| Formula | Space group | Case | Functional | Result | experiment |
|---|---|---|---|---|---|
| In2PAs | P3m1 | +2.4% biaxial strain in the (0001) plane, other dimensions held | SevenNet-0 (machine-learned potential) | lowest optical phonon at the zone centre (negative if imaginary) 37.03 cm⁻¹ | - |
| Hf2ZrSSe5 | Cm | +2% (001) biaxial strain, out-of-plane dimension fixed | MACE-MPA-0+D3(BJ) (machine-learned potential) | lowest optical phonon at the zone centre (negative if imaginary) 53.21 cm⁻¹ | - |
| face-centered cubic Rh | - | - | LDA (VWN) | density of states within about 0.4 eV of the Fermi level 1.413 states/eV per atom | - |
| ZrPtGeSi | Pmn2_1 | - | SG4 | density of states within about 0.2 eV of the Fermi level 0.258 states/eV per atom | - |
| zinc-blende Si0.5Ge0.5 | - | at a pressure of 3 GPa | WC | volume 20.7 Å³ per atom | - |
| AgIn2PSe2 | I-4m2 | +0.5% (001) biaxial strain | GGA-PBEsol | lowest optical phonon at the zone centre (negative if imaginary) 31.32 cm⁻¹ | - |
| Be2ZnHgSe4 | I-4 | - | PET-OMat-S (machine-learned potential) | formation energy -0.60 eV per atom | - |
| scheelite CaWO4 | - | - | HSE06 hybrid DFT | volume 13.2 Å³ per atom | volume 13.03 Å³/atom (diffraction) |
| Ba5In | P4/mmm | +1.2% (100) biaxial strain | r²SCAN+SOC | density of states within about 0.2 eV of the Fermi level 1.429 states/eV per atom; energy relative to the unstrained cell 1.193 meV/atom; mean in-plane stress, positive in tension 0.293 GPa | - |
| CaMg2La | Fm-3m | - | r2SCAN meta-GGA | lattice constant a 7.952 Å; density 3.006 g/cm³; mean distance to the nearest neighbour 3.443 Å | - |
| eta-AuSn4 | Ccce | -0.8% biaxial strain in the (010) plane | r²SCAN+SOC | calculated band gap 0.00 eV | - |
| Ca2Zn4S2TeSe3 | C2 | - | GGA-PBEsol | hole mass (harmonic mean over directions) 0.958 m_e | - |